Experimentally, TaB2 (P6/mmm) has a shear modulus of 228 GPa (powder) and a Young's modulus of 550 GPa. r2SCAN meta-GGA predicts that AlB2-type TaB2 (P6/mmm) has a density of states within about 0.2 eV of the Fermi level of 0.321 states/eV per atom, a mean Fermi velocity of 9.094 10⁵ m/s, a shear modulus (Hill average) of 203.3 GPa, a Young's modulus (Hill average) of 502.3 GPa, an elastic constant C11 of 616.6 GPa and an elastic constant C12 of 161.5 GPa.

PET-OMAD-S (machine-learned potential) predicts that ZrMo$_{2}$SiC$_{4}$ (P3m1, trigonal) ((11-20) plane strained biaxially by -0.5%) has an energy relative to the unstrained cell of 0.591 meV/atom and a mean in-plane stress, positive in tension of -1.438 GPa.

HSE06 hybrid DFT predicts that Ba2InGaO5 (Cm) (-0.5% biaxial strain in the (001) plane) has a calculated band gap of 3.6 eV.

DFT (PBEsol) predicts that CaLaNi$_{2}$Si$_{4}$ (Amm2, orthorhombic) has a formation energy of -0.8 eV per atom.

DFT (PBEsol) predicts that Ca$_{6}$CTeCl$_{6}$ (P4/mmm, tetragonal) has a volume of 26 Å³ per atom.

MS0 gives Ba6MgPbO2 (Fm-3m) a density of states within about 0.2 eV of the Fermi level of 0.892 states/eV per atom.

HSEsol gives SrSc$_{2}$FeO$_{6}$ (R-3, rhombohedral) a magnetic moment of 0.2 μB per atom.

DFT (PBEsol) predicts that MnAu$_{3}$Ga (P2$_{1}$/m, monoclinic) has a magnetic moment of 0.8 μB per atom.

HSEsol gives Sr$_{3}$TiSnO$_{7}$ (I4mm, tetragonal) a volume of 13 Å³ per atom.

optB88-vdW predicts that Cs3RbO2 (P-4m2) has a formation energy of -1.2 eV per atom.

BEEF-vdW predicts that MgCdZn$_{2}$Se$_{4}$ (I-42m, tetragonal) has a volume of 26 Å³ per atom.

TASK gives PbMgSeTe (P4mm, tetragonal) (remark: doubtful) an electron effective mass of 0.20 electron masses.

HSE06 hybrid DFT predicts that NiAgAu2In2 (P3m1) has a lowest optical phonon at the zone centre (negative if imaginary) of 42.66 cm⁻¹.

optB88-vdW predicts that Al$_{7}$P$_{5}$Sb$_{2}$ (R3m, rhombohedral) has an electron effective mass of 0.35 electron masses.

r2SCAN meta-GGA predicts that Sr2TaNbN2O4 (P4cc) has an electron effective mass of 0.58 electron masses.

DD-PBE0 gives GaAl$_{2}$P$_{3}$ (Cc, monoclinic) (uniaxially strained by -1% along [100]) a calculated smallest direct gap of 2.509 eV.